Computed values

Task: estimate the PBEsol result for cotunnite-type barium diiodide.
Answer: a-axis lattice constant 8.764 Å and c-axis lattice parameter 10.574 Å
When it is measured, a = 8.922, b = 5.304, c = 10.695 Å (diffraction, on the paper's own axes).

Task: estimate the PBEsol result for YMO (YMnO₃) (space group P6₃cm).
Answer: a-axis lattice constant 6.055 Å and c-axis lattice parameter 11.413 Å
Experimentally, it has a = 6.13, c = 11.4 Å (hexagonal, 298 K).

Task: estimate the PBE+D3 result for CsSmCdSe₃ (space group Cmcm).
Answer: a-axis lattice constant 4.292 Å, b-axis length 15.846 Å and c-axis lattice parameter 11.175 Å
In experiments on it, a = 4.3, b = 15.779, c = 11.201 Å (153 K, diffraction, on the paper's own axes).

Task: estimate the r2SCAN result for Bi₇O₅F₁₁ (space group C2).
Answer: a-axis lattice constant 13.541 Å, b-axis length 5.539 Å, c-axis lattice parameter 9.184 Å and β angle 95.70 degrees
In the lab, it shows a = 13.524, b = 5.529, c = 9.189 Å (293 K, powder X-ray diffraction, on the paper's own axes).